{"formula": "L12 FePd3", "sg": "#221", "case": "on the r2SCAN structure", "measured": "formation enthalpy -63.99 kJ/mol (high-temperature direct synthesis calorimetry)", "xc": "RPA", "ΔHf [eV atom⁻¹]": -0.2}
{"formula": "Cs3Bi2I6Cl3", "sg": "P-3m1", "measured": "a = 8.244, c = 10.034 Å (trigonal layered <111> halide perovskite, 300 K, synchrotron powder XRD refinement)", "xc": "r²SCAN", "lattice parameter a [Å]": 8.344, "c-axis lattice parameter [Å]": 10.110}
{"formula": "monoclinic RbBa2P5O15", "sg": "#7", "xc": "PBE+D3", "computed Eg (direct) [eV]": 5.35}
{"formula": "chalcopyrite CuAlSe2", "sg": "#122", "case": "on the r2SCAN structure", "measured": "band gap 2.7 eV (chalcopyrite, 298 K)", "xc": "DD-RSH-CAM with spin-orbit coupling", "computed VBM–CBM gap [eV]": 3.0}
{"formula": "Ti5Si3", "sg": "P63/mcm", "xc": "revTPSS", "local spin moment on Ti [Bohr magnetons]": 0.00}
{"formula": "thiospinel ZnCr2S4", "xc": "RPBE", "ΔHf [eV atom⁻¹]": -0.7}
{"formula": "rhombohedral AgTaO3", "sg": "#161", "xc": "r²SCAN", "ΔHf [eV atom⁻¹]": -2.2}
{"formula": "monoclinic Bi3O4Cl", "sg": "#15", "xc": "B3LYP", "lattice parameter a [Å]": 20.049, "unit-cell parameter b [Å]": 5.809, "c-axis lattice parameter [Å]": 5.871, "lattice angle β [deg]": 106.00}
{"formula": "bcc Nb", "measured": "volume 18.07 Å³/atom (diffraction)", "xc": "BEEF-vdW", "volume per atom [Å³/atom]": 18}
{"formula": "monoclinic sodium cadmium tin sulfide (Na2CdSnS4)", "sg": "#5", "xc": "rev-vdW-DF2", "computed Eg (direct) [eV]": 1.80}
{"formula": "Co2FeSi", "sg": "Fm-3m", "measured": "formation enthalpy -154 kJ/mol, or -0.398 eV/atom (powder, 298 K, high-temperature direct synthesis calorimetry)", "xc": "revPBE", "ΔHf [eV atom⁻¹]": -0.3}
{"formula": "rhombohedral chromium fluoride (CrF3)", "sg": "#167", "xc": "r²SCAN+rVV10", "remark": "in its own antiferromagnetic order", "net magnetization [μ_B/atom]": 0.0}
{"formula": "trigonal cobalt bromide (CoBr2)", "sg": "#164", "xc": "r²SCAN+D4", "volume per atom [Å³/atom]": 25}
{"formula": "CsCl-type LaMg", "measured": "formation enthalpy -24.3 kJ/mol (298 K)", "xc": "BLYP", "ΔHf [eV atom⁻¹]": -0.1}
{"formula": "FeSi2", "sg": "Cmce", "measured": "formation enthalpy -81.2 kJ/mol (298 K)", "xc": "r²SCAN+D4", "ΔHf [eV atom⁻¹]": -0.3}
{"formula": "monoclinic In4(P2S6)3", "sg": "#14", "xc": "vdW-DF3-opt2", "lattice parameter a [Å]": 6.788, "unit-cell parameter b [Å]": 10.552, "c-axis lattice parameter [Å]": 18.253, "lattice angle β [deg]": 107.52}
{"formula": "orthorhombic magnesium boride (MgB4)", "sg": "#62", "xc": "B3LYP", "computed Eg (direct) [eV]": 1.43}
{"formula": "3R-LaCuO2", "xc": "LDA", "ΔHf [eV atom⁻¹]": -2.5}
{"formula": "orthorhombic Cs2CdGe3S8", "sg": "#19", "case": "on the r2SCAN+rVV10 structure", "measured": "band gap 3.38 eV (orthorhombic)", "xc": "LC-ωPBE", "computed Eg (direct) [eV]": 8.45}
{"formula": "wolframite InTaO4", "xc": "optB86b-vdW", "computed VBM–CBM gap [eV]": 3.6}
{"formula": "monoclinic Ag7PbP3S12", "sg": "#14", "measured": "volume 21.37 Å³/atom (293 K, diffraction)", "xc": "r²SCAN+rVV10", "volume per atom [Å³/atom]": 21}
{"formula": "hexagonal Sc-Pb compound Sc5Pb3", "sg": "#193", "measured": "a = 8.467, c = 6.158 Å (diffraction)", "xc": "HSEsol", "lattice parameter a [Å]": 8.418, "c-axis lattice parameter [Å]": 6.118}
{"formula": "SrSeO4", "sg": "P21/c", "measured": "formation enthalpy -1.974 eV/atom (298 K)", "xc": "BEEF-vdW", "ΔHf [eV atom⁻¹]": -1.7}
{"formula": "perovskite CsCaCl3", "case": "on the r2SCAN+rVV10 structure", "xc": "r²SCAN0", "computed Eg (direct) [eV]": 8.20}
{"formula": "cubic Mg2Sn", "measured": "refractive index 4.2 (at 550 nm, approximate value)", "xc": "HSE", "remark": "of the electrons alone, at long wavelengths", "refractive index n": 3.96, "n_max − n_min": 0.000}
{"formula": "B1 NbC", "measured": "zone-centre TO phonon 17 THz (zone-centre optical mode, TO and LO not distinguished)", "xc": "PET-MAD, harmonic, on a structure that the potential relaxed and DFT didn't", "zone-center TO phonon frequency [cm-1]": 411}
{"formula": "tetragonal Sc-Cu compound ScCu2", "sg": "#139", "xc": "BEEF-vdW", "ΔHf [eV atom⁻¹]": -0.3}
{"formula": "rock-salt SrO", "case": "on the r2SCAN structure", "measured": "refractive index 1.87 (average index)", "xc": "r²SCAN with independent particles and HSE06's gap, at long wavelengths", "refractive index n": 1.82, "n_max − n_min": 0.000}
{"formula": "CeVO4", "sg": "I41/amd", "measured": "bulk modulus 125 GPa (zircon, powder, 300 K, high-pressure synchrotron XRD)", "xc": "optB88-vdW", "K0 [GPa]": 107}
{"formula": "kotoite-type Mg3(BO3)2", "measured": "a = 4.497, b = 5.398, c = 8.416 Å (diffraction, on the paper's own axes)", "xc": "B3LYP", "lattice parameter a [Å]": 4.520, "unit-cell parameter b [Å]": 5.439, "c-axis lattice parameter [Å]": 8.455}
{"formula": "rhombohedral AgBiP2Se6", "sg": "#148", "xc": "r²SCAN, corrected for spin-orbit coupling", "ΔHf [eV atom⁻¹]": -0.2}
{"formula": "double perovskite Sr2InNbO6", "sg": "#14", "measured": "a = 5.733, b = 5.748 Å (X-ray powder diffraction, on the paper's own axes)", "xc": "r²SCAN+rVV10", "lattice parameter a [Å]": 5.720, "unit-cell parameter b [Å]": 5.750, "c-axis lattice parameter [Å]": 9.918, "lattice angle β [deg]": 125.31}